First-principles data

Mg3N2 (#194)
functional: TPSS
calculated smallest direct gap: 1.505 eV
expt.: Mg3N2 (Ia-3): band gap 2.8 eV

AuGaSe2 (#1)
functional: HSE06+D3(BJ)
calculated smallest direct gap: 1.764 eV

SnSi3 (P-4m2), +1.5% uniaxial strain along [100]
functional: revM11
calculated smallest direct gap: 4.726 eV

AlInS3 (#161)
functional: optB88-vdW
calculated smallest direct gap: 1.609 eV

AlCu3In2O6 (#12)
functional: HSE06
calculated smallest direct gap: 2.177 eV

SOCl2 (P21/m)
functional: rVV10
calculated smallest direct gap: 3.194 eV

KMg4Sb3 (#166), +3% biaxial strain parallel to (0001), zero out-of-plane strain
functional: evGW0@r2SCAN
calculated smallest direct gap: 1.506 eV

N2SiZn (#156), uniaxial strain ε = +1.5% along [11-20]
functional: LAK
calculated smallest direct gap: 1.374 eV

Mg2Si2P3Sb (C2)
functional: HSE06
calculated smallest direct gap: 1.623 eV

ordered Ga2CS0.5Se0.5 (#82), at the lattice parameters of Al4C2SSe
functional: AM05
calculated smallest direct gap: 1.354 eV

La2SSeH2 (P-3m1), on the lattice of Y2SSeH2
functional: GW (G₀W₀@HSE06)
calculated smallest direct gap: 3.575 eV

zinc blende MgTe, (111) in-plane biaxial strain of -1%
functional: GLLB-SC
calculated smallest direct gap: 4.484 eV
expt.: unstrained MgTe (F-43m): band gap 3.6 eV